Computed values

Formula, Space group, System, Method, Remark, Result, lab value
monoclinic CH7P7S4, "Pc, no. 7", -, rVV10, -, bulk modulus B 14 GPa, -
tetragonal Ag2CuInS4, "I-42m, no. 121", (001) in-plane biaxial strain of +1.6%, r2SCAN, -, length of lattice vector a 5.548 Å; cell length c 11.48 Å; density ρ 4.907 g cm⁻³; mean nearest-neighbour distance 2.351 Å; shortest Ag–X distance (X in the first shell) 2.491 Å; longest Ag–X distance (X = first-shell neighbor) 2.491 Å, -
quartz-type GeO2, -, -, vdW-DF3-opt2, -, calculated minimum vertical band gap 3.551 eV, "band gap = 6.6 eV (hexagonal, quartz type)"
monoclinic InAl7As7Bi, "Cm, no. 8", -, PET-OMat-S (machine-learned potential), -, bulk modulus B 60 GPa, -
CdSnSi2O7, C2, -, v2-sregTM, -, electron effective mass 0.37 m_0, -
tetragonal CeRu2Sb2, "I4/mmm, no. 139", -, PBEsol, -, enthalpy of formation -0.39 eV atom⁻¹, -
cubic IrAu7, "Fm-3m, no. 225", -, r2SCAN, -, volume per atom 17.1 Å³ per atom, -
1T-PtS2, P-3m1, -, r2SCAN+D3(BJ), -, calculated band-gap energy 0.76 eV, "band gap = 0.7 eV (powder, quoted from Hulliger)"
tetragonal Fe6GaTl, "P4/mmm, no. 123", (001) in-plane biaxial strain of +0.75%, LDA, -, magnetic moment per atom 1.70 μ_B/atom, -
trigonal WMo2O8, "P-3m1, no. 164", -, LDA, -, density of states within about 0.4 eV of the Fermi energy 0.278 states/eV per atom, -
tetragonal URuSb2, "P4/nmm, no. 129", -, PBEsol+SOC, doubtful, magnetic moment per atom 0.14 μ_B/atom, -
orthorhombic FeSi2, "Cmce, no. 64", (100) in-plane biaxial strain of +1.5%, PET-MAD-S 1.6 (machine-learned potential), -, volume per atom 12.4 Å³ per atom, unstrained FeSi2 (Cmce): volume = 12.54 Å³/atom (diffraction)
triclinic C7H9NO2S, "P1, no. 1", at a pressure of 1 GPa, rev-vdW-DF2, -, calculated band-gap energy 4.09 eV, -
LaMnRuP2, F222, -, SevenNet-l3i5 (machine-learned potential), -, Hill shear modulus 33.11 GPa; VRH Young's modulus 88.31 GPa; highest zone-center phonon frequency of the computed cell 377.9 cm⁻¹; E − E(I-4m2 ordering) -14.34 meV per atom; polycrystalline Poisson's ratio ν (Hill average) 0.334; polycrystalline P-wave velocity 4.388 km s⁻¹, -
trigonal Zr2Ni12Si7, "P-3, no. 147", (11-20) in-plane biaxial strain of -3.6%, PBEsol, -, volume per atom 11.7 Å³ per atom, -
trigonal Mn3NbZn8, "P3m1, no. 156", at a pressure of 15 GPa, PBEsol+DMFT, -, maximum long-time d-shell magnetic moment in the paramagnetic phase 3.304 μB; largest instantaneous d-shell magnetic moment 3.471 μB, -
Co2Ag3Ir3, Amm2, on the lattice of Co2Ag3Cu3, r2SCAN, -, calculated band-gap energy 0.00 eV, -
tetragonal Ca2MoSeO8, "I-4, no. 82", sheared by +3.6% between the [110] and [001] axes, HSE06, -, mean nearest-neighbour distance 1.822 Å; shortest Mo–X distance (X in the first shell) 1.761 Å; longest Mo–X distance (X = first-shell neighbor) 1.767 Å, -
triclinic AsOI, "P-1, no. 2", -, rVV10, -, volume per atom 25.4 Å³ per atom, -
trigonal Ti3VSi2N2, "P-3m1, no. 164", -, PET-OMat-S (machine-learned potential), -, bulk modulus B 187 GPa, -
rhombohedral Au2SnSb2, "R-3m, no. 166", "+3% (0001) biaxial strain, out-of-plane dimension fixed", PBEsol, -, density of states within about 0.2 eV of the Fermi energy 0.529 states/eV per atom; elastic strain energy 22.35 meV per atom; direction-averaged in-plane stress σip (positive for tension) 4.707 GPa, -
VCo3, Pm-3m, +3% biaxial strain in the (111) plane, SCAN, -, density of states within about 0.2 eV of the Fermi energy 0.642 states/eV per atom; average Fermi velocity 3.012 10⁵ m/s, -
chalcopyrite CuAlS2, "I-42d, no. 122", sheared by +2.25% between the [100] and [001] axes, r2SCAN, -, hole eff. mass (directional harmonic avg.) 0.878 m_0; elastic strain energy 1.554 meV per atom; shear stress σs 1.195 GPa, "unstrained CuAlS2 (I-42d): hole mass = 1.1 m_e (single crystal, heavy holes, topmost valence band V1, from exciton translation mass 1.0-1.3, exciton reflectivity analysis)"
rhombohedral YSc5AlN7, "R3m, no. 160", -, SevenNet-l3i5 (machine-learned potential), -, enthalpy of formation -1.75 eV atom⁻¹, -
tetragonal GdScSn, "I4/mmm, no. 139", -, PET-OMat-S (machine-learned potential), -, Hill shear modulus 29.79 GPa; VRH Young's modulus 75.41 GPa; C11 77.76 GPa; C12 42.60 GPa; C13 32.70 GPa; C33 114.2 GPa, -
NbNi2Cu3Al2, P3m1, -, LDA, -, density of states within about 0.2 eV of the Fermi energy 0.506 states/eV per atom, -
Rb4NiO4, C2/m, -, PET-OMat-S (machine-learned potential), -, Hill shear modulus 10.46 GPa; VRH Young's modulus 26.79 GPa; polycrystalline Poisson's ratio ν (Hill average) 0.281; polycrystalline P-wave velocity 2.938 km s⁻¹; transverse sound velocity vt of the polycrystalline aggregate 1.622 km s⁻¹; elastic-constant Debye temperature TD 193.3 K, -
tetragonal MgSn2O3, "P4mm, no. 99", -, LDA, -, hole eff. mass (directional harmonic avg.) 0.897 m_0, -
Sc4ZrO, C2/c, +4.5% uniaxial strain along [100], r2SCAN, -, longest Sc–X distance (X = first-shell neighbor) 2.313 Å; mean ε_trans -1.089 %, -
monoclinic Sc4As2SbSe, "P2/m, no. 10", (001) in-plane biaxial strain of +3.6%, PET-OMat-S (machine-learned potential), -, volume per atom 22.7 Å³ per atom, -
trigonal Pt3Nb2S8, "P-3m1, no. 164", -, LDA, doubtful, hole eff. mass (directional harmonic avg.) 1.856 m_0, -
tetragonal Nb4CO2N, "P4/mmm, no. 123", -, PBEsol, -, enthalpy of formation -1.22 eV atom⁻¹, -